Computed values

According to DFT-HSE06, rhombohedral AlInN2 (space group R-3m, rhombohedral) has a calculated smallest direct gap of 3.575 eV. In experiments on Al0.5In0.5N (alloy, wurtzite, P63mc), the optical gap is 2.56 eV (film, sputtered on sapphire, degenerate n-type 10^20-10^21 cm-3, Burstein-Moss shifted). According to HSEsol, monoclinic Ga5Y3O4 (space group C2, monoclinic) has a calculated band gap of 0.00 eV. At the DFT-r2SCAN level, α-Sn (space group Fd-3m) (+4.5% biaxial strain in the (001) plane, other dimensions held) shows a density of states within about 0.2 eV of the Fermi level of 0.076 states/eV per atom, an energy relative to the unstrained cell of 38.64 meV/atom and a mean in-plane stress, positive in tension of 3.477 GPa. According to rVV10, fluorite-type BaBr2 has a highest zone-centre vibration of the computed cell of 121.0 cm⁻¹. According to HISS, trigonal Zr3S2Se4 (space group P-3m1, trigonal) (biaxially strained by -2% in the (0001) plane) has a calculated smallest direct gap of 1.725 eV. According to DFT-r2SCAN, Na2YGaS4 (space group I-4) (remark: doubtful: two programs disagree under PBEsol) has a hole mass (harmonic mean over directions) of 2.720 m_e. At the DFT-r2SCAN level, Ni (space group Pm-3n) shows a density of states within about 0.2 eV of the Fermi level of 1.955 states/eV per atom, a spin polarisation near the Fermi level of -85.87 % and a largest spin moment on one atom of 0.759 μB. In the lab, Ni (Fm-3m) shows an ordered moment of 0.6 μB (for Ni, reduced to saturation at 0 K). According to LAK, hexagonal Al3CuLa3Si2 (space group P-62m, hexagonal) has a calculated band gap of 0.00 eV. According to DFT-r2SCAN, trigonal Co4Cr3Ge2 (space group P-3m1, trigonal) (remark: doubtful) has a volume of 11.5 Å³ per atom. At the PET-OMat-S (machine-learned potential) level, trigonal Sr2BaTe3 (space group P-3m1, trigonal) shows a volume of 40.1 Å³ per atom. At the DFT-PBEsol level, GdIr2Ga2 (space group I4/mmm) shows a density of states within about 0.2 eV of the Fermi level of 0.529 states/eV per atom, a spin polarisation near the Fermi level of -13.04 % and a largest spin moment on one atom of 7.024 μB. At the spline MEAM (force field) level, hexagonal diamond Si (biaxially strained by -1% in the (11-20) plane) shows a volume of 19.7 Å³ per atom. In the lab, unstrained Si (Fd-3m) shows a volume of 20.02 Å³/atom (300 K, diffraction).